Calculated properties

As1 In6 N1 P4 (space group P3m1), pressurized to 0.5 GPa by PET-OMat-S (machine-learned potential) (remark: without LO-TO splitting) → top optical phonon 475 cm-1
Br1 C3 N1 (space group P2₁/m), pressurized to 3 GPa by HSE06+D3 (remark: without LO-TO splitting) → top optical phonon 2400 cm-1
C5 Pb1 Si4 (space group I4̄m2) by DFT-PBEsol (remark: without LO-TO splitting) → top optical phonon 854 cm-1
gray antimony (Sb) by vdW-DF3-opt2 (remark: without LO-TO splitting) → top optical phonon 146 cm-1; vs experiment: highest zone-centre phonon 150 cm⁻¹ (at room temperature, by Raman spectroscopy, on crystalline antimony of 99.999% purity)
Sc3AlPb (space group Pm-3m) by PET-OMAD-S (machine-learned potential) (remark: without LO-TO splitting) → top optical phonon 448 cm-1
Ag1 Zn2 Zr1 (space group Fm3̄m) by optB88-vdW (remark: without LO-TO splitting) → top optical phonon 215 cm-1
H5 K1 Na2 Zn1 (space group Immm), biaxial ε_∥ = -1%, (001) plane by DFT (r2SCAN) (remark: without LO-TO splitting) → top optical phonon 1320 cm-1
MgCdSe2 (space group P-4m2), -0.75% biaxial strain in the (100) plane by DFT-PBEsol (remark: without LO-TO splitting) → top optical phonon 309 cm-1
B2 CoFe, biaxial ε_∥ = -3%, (111) plane by DFT-PBEsol (remark: without LO-TO splitting) → top optical phonon 283 cm-1
ScPd2Si2 (space group I4/mmm) by SevenNet-l3i5 (machine-learned potential) (remark: without LO-TO splitting) → top optical phonon 501 cm-1
Zr3Bi2 (space group R-3m), on the lattice of Ti3Bi2 by PET-OMat-S (machine-learned potential) (remark: without LO-TO splitting) → top optical phonon 279 cm-1
Cd4 Hg1 Se4 Te1 (space group Imm2) by hybrid DFT (HSE06) (remark: without LO-TO splitting) → top optical phonon 187 cm-1
MgCu4Al (space group F-43m) by hybrid DFT (HSE06) (remark: without LO-TO splitting) → top optical phonon 328 cm-1
Ag1 F2 Na1 (space group P2₁/m) by r2SCAN+D3(BJ) (remark: without LO-TO splitting) → top optical phonon 317 cm-1
A15 Zr₃Au by hybrid DFT (HSE06) (remark: without LO-TO splitting) → top optical phonon 234 cm-1
Ru3Pt2Ni (space group P4/mmm) by DFT-PBEsol (remark: without LO-TO splitting) → top optical phonon 252 cm-1